First-principles data

* MoZrSe4 (space group Pmmn): rVV10 volume 23.4 Å³/atom
* Ba2WO5 (space group Pnma), +2.4% uniaxial strain along [100]: CHGNet 0.3.0+D3(BJ) (machine-learned potential) volume 15.8 Å³/atom
* InBiSb2S6 (space group Cm), P = 2 GPa: vdW-DF3-opt1 volume 22.9 Å³/atom
* GaAlMg2Li2O6 (space group C2): PBEsol volume 8.6 Å³/atom
* Zn2In2MgSr (space group P-3m1): HSE03 volume 24.4 Å³/atom
* ordered Sc0.5In0.5N (space group Pmmn): r2SCAN volume 12.1 Å³/atom
* SnHfS2Te2 (space group P3m1): LDA volume 25.4 Å³/atom
* BiPb2Zn2AsSb2 (space group P1): PET-MAD-S 1.6 (machine-learned potential) volume 31.8 Å³/atom
* RuGe2 (space group C2/m), uniaxial strain ε = +0.5% along [100]: LDA volume 15.3 Å³/atom
* FeLa2KO6 (space group R-3): r2SCAN volume 14.1 Å³/atom
* wurtzite InN (space group P63mc), -1.5% biaxial strain in the (10-10) plane: PET-OMAD-S (machine-learned potential) volume 15.3 Å³/atom; vs experimental value: unstrained InN (P63mc): volume 15.39 Å³/atom (diffraction)
* FeAl (iron monoaluminide) (space group Imma): HSE06 (remark: doubtful: it relaxed to a cell whose proportions differ from the given one's by over 8%) volume 13.3 Å³/atom; vs experimental value: FeAl (Pm-3m): volume 12.32 Å³/atom (diffraction)
* RhWTa2 (space group Fm-3m): PBEsol volume 16.1 Å³/atom
* RaP2O6 (space group P-31m): r2SCAN+D3(BJ) volume 12.1 Å³/atom
* Nb2Pd (space group Fmmm), +1% biaxial strain in the (100) plane: HSE12s volume 16.7 Å³/atom
* CuV2Si (space group P4/mmm): HISS volume 12.3 Å³/atom